Calculations on hexagonal Zr-Cu-Pb compound Zr3Cu4Pb2 (#189) with SevenNet-0 (machine-learned potential) yield an atomic volume of 18.5 Å^3/atom. Calculations on 2H-copper aluminum dioxide with DFT (PBE) yield a lattice parameter a of 2.882 angstrom, a c lattice constant of 11.39 angstrom, a volumetric mass density of 4.964 g/cc, a mean nearest-neighbor separation of 1.891 angstrom, a minimum first-shell distance around Al of 1.926 angstrom and a largest Al–ligand distance in the first coordination shell of 1.926 angstrom. Experiment gives CuAlO2 (P63/mmc) a = 2.863, c = 11.314 Å. Experiment gives CuAlO2 (rhombohedral, R-3m) a density of 5.104 g/cm³ (X-ray). Calculations on monoclinic Pd-Au compound PdAu4 (#12) ((010)-plane biaxial strain: +3%) with DFT (PBEsol) (remark: doubtful: the k-mesh, or the interpolation on it, may be too coarse) yield a N(E) within ~0.2 eV of EF of 0.336 states/eV per atom. Calculations on hexagonal Mo3TaS8 (molybdenum tantalum sulfide) (#187) with DFT (PBE) (remark: doubtful: it includes the strain energy of another functional's geometry) yield an E_form of -0.90 eV per atom. Calculations on orthorhombic GeMoS4 (#74) (same cell size and shape as SnMoS4) with DFT (PBEsol) yield a mean nearest-neighbor separation of 2.407 angstrom and a mean bond length between the Ge site and its 6 nearest neighbours of 2.530 angstrom. With SevenNet-0+D3(BJ) (machine-learned potential), we obtain for rhombohedral CdMnTe2 (cadmium manganese telluride) (#160) (remark: not the ground state) an atomic volume of 32.4 Å^3/atom. With PET-OMAD-S (machine-learned potential), we obtain for PbGe2 (P-3m1) a frequency of the lowest Γ-point optical mode (negative values denote imaginary frequencies) of 25.27 cm⁻¹. With DFT (PBE), we obtain for rhombohedral ordered Ga0.5Al1.5O3 (#148) an atomic volume of 9.1 Å^3/atom. Calculations on trigonal Hg5MgSe3Te3 (#156) (same cell size and shape as MgCd5Se3Te3) with DFT (PBEsol) yield a compression modulus of 47 GPa. Calculations on orthorhombic BaPbZr2O6 (barium lead zirconium oxide) (#38) ((001)-plane biaxial strain: +2.4%) with DFT (PBEsol) yield a lattice parameter a of 4.258 angstrom, a cell length b of 8.557 angstrom, a c lattice constant of 8.234 angstrom, a volumetric mass density of 6.896 g/cc, a mean nearest-neighbor separation of 2.200 angstrom and a minimum first-shell distance around O of 2.019 angstrom. Calculations on TiTaRu2 (P4/mmm) with DFT (PBEsol) yield a lattice parameter a of 3.073 angstrom, a c lattice constant of 6.249 angstrom, a volumetric mass density of 12.13 g/cc, a mean nearest-neighbor separation of 2.660 angstrom, a minimum first-shell distance around Ru of 2.643 angstrom and a largest Ru–ligand distance in the first coordination shell of 3.241 angstrom. Calculations on tetragonal ordered Ba0.5Sr0.5TiO3 (#107) ((001)-plane biaxial strain: -1.2%) with r2SCAN meta-GGA yield an E(ε) − E(0) of 3.788 meV per atom and a direction-averaged in-plane stress σip (positive for tension) of -3.960 GPa. With DFT (PBEsol), we obtain for AgInSe2 (P4/nmm) (+1.5% biaxial strain in the (001) plane) (remark: doubtful) an E(ε) − E(0) of 2.242 meV per atom. Calculations on trigonal Co-Ni-In compound CoNiIn (#156) (biaxially strained by +3% in the (0001) plane, cell otherwise fixed) with DFT (PBEsol) yield a N(E) within ~0.2 eV of EF of 1.101 states/eV per atom, a spin polarization near the Fermi level of -52.10 %, a maximum local spin moment of 1.143 μB, an E(ε) − E(0) of 25.99 meV per atom and a direction-averaged in-plane stress σip (positive for tension) of 9.902 GPa. Calculations on hexagonal zinc germanium dinitride (#187) with DFT-LDA (remark: doubtful: it relaxed to a cell whose proportions differ from the given one's by over 8%) yield an atomic volume of 11.8 Å^3/atom. In the lab, ZnGeN2 (Pna21) shows a volume of 11.40 Å³/atom (diffraction). Calculations on orthorhombic Gd2EuO3 (gadolinium europium oxide) (#44) (+3% [100] uniaxial strain) with DFT (PBE) yield a lattice parameter a of 3.946 angstrom, a cell length b of 11.45 angstrom, a c lattice constant of 5.337 angstrom, a volumetric mass density of 7.087 g/cc, a mean nearest-neighbor separation of 2.310 angstrom and a minimum first-shell distance around Gd of 2.274 angstrom. Calculations on D022 vanadium trialuminide with r2SCAN meta-GGA yield an average electron speed at the Fermi level of 2.250 10⁵ m/s, a Hill shear modulus of 111.4 GPa, a VRH Young's modulus of 261.0 GPa, an elastic tensor component C11 of 246.0 GPa, an elastic tensor component C12 of 101.5 GPa and an elastic tensor component C13 of 52.18 GPa. With DFT (PBEsol), we obtain for Ca2AuN (Fm-3m) (at 5 GPa) (remark: doubtful: the gap is so narrow that the bands may be inverted) a direction-averaged hole mass mh (harmonic mean) of 0.225 m₀. With revPBE, we obtain for trigonal ordered AgAlS0.5Se1.5 (#156) a calculated band gap of 0.00 eV. With HSE06@PBE, we obtain for tetragonal SrLi4S2Br2 (#123) a calculated minimum direct energy gap of 3.829 eV. Calculations on cubic CsPbF3 (Pm-3m) (+2% biaxial strain in the (001) plane, other dimensions held) with r2SCAN meta-GGA yield an E(ε) − E(0) of 5.477 meV per atom and a direction-averaged in-plane stress σip (positive for tension) of 2.231 GPa. With DFT (PBE), we obtain for a 2D form of MoSSe (remark: doubtful) an EA of 4.29 eV. Calculations on rhombohedral Ag-Cu-Al compound AgCu5Al2 (#166) with DFT (PBE) yield an E_form of -0.12 eV per atom. With MEAM (force field), we obtain for L11 CuNi (+3% strain along [0001], no Poisson relaxation) an E(ε) − E(0) of 9.175 meV per atom and a uniaxial tensile stress (negative in compression) of 8.319 GPa. With PET-MAD-S 1.6 (machine-learned potential), we obtain for B19 TiPd (Pmma) (+4.5% uniaxial strain along [010]) an atomic volume of 15.7 Å^3/atom. In the lab, unstrained TiPd (Pm-3m) shows a volume of 16.08 Å³/atom (diffraction). With DFT (PBEsol), we obtain for orthorhombic La-Zn compound LaZn2 (#74) ((001)-plane biaxial strain: +0.8%) an atomic volume of 21.2 Å^3/atom. When unstrained LaZn2 (Imma) is measured, the volume is 23.00 Å³/atom (diffraction). With r2SCAN meta-GGA, we obtain for orthorhombic Th-Cd compound Th3Cd5 (#63) a volumetric mass density of 9.671 g/cc, a mean nearest-neighbor separation of 3.045 angstrom, a lattice parameter a of 10.32 angstrom, a cell length b of 7.831 angstrom, a c lattice constant of 10.69 angstrom and an avg. 1NN shell distance (Cd site) of 3.254 angstrom. With PET-MAD-S 1.6 (machine-learned potential), we obtain for trigonal Hg2Sb2Te5 (#164) (ordered P-3m1 structure with 29% unlike-atom pairs) an atomic volume of 31.4 Å^3/atom. With r2SCAN meta-GGA, we obtain for monoclinic Ga2In4P3As3 (#8) (remark: doubtful: it includes the strain energy of another functional's geometry) an E_form of -0.40 eV per atom. With DFT (PBE), we obtain for chalcopyrite magnesium silicon nitride (#122) an atomic volume of 10.9 Å^3/atom. With MACE-MPA-0 (machine-learned potential), we obtain for orthorhombic Sc-Mn-Co compound ScMnCo (#38) ((100)-plane biaxial strain: -2%) an atomic volume of 13.5 Å^3/atom. Calculations on tetragonal rutile tin(IV) oxide ((001)-plane biaxial strain: +1.6%) with DFT (PBEsol) yield an ε⊥ (normal to the (001) plane) of -1.061 %.